| Formula | Space group | Method | Result | lab value |
|---|---|---|---|---|
| MnCu4ZnAl2 | P4/mmm | PET-OMat-S (machine-learned potential) | V/N 13.0 A^3/atom | - |
| cubic CrCu₂In | #225 | DFT (PBEsol) | formation energy per atom 0.22 eV atom⁻¹ | - |
| monoclinic Ba₂Ca₄SeTe₅ | #12 | r2SCAN meta-GGA | hole effective mass mh* harmonically averaged over directions 0.402 m_0 | - |
| gamma-CuTi-type TiAg | - | MACE-MPA-0 (machine-learned potential) | V/N 17.6 A^3/atom | TiAg (P4/mmm): volume = 17.17 Å³/atom (diffraction) |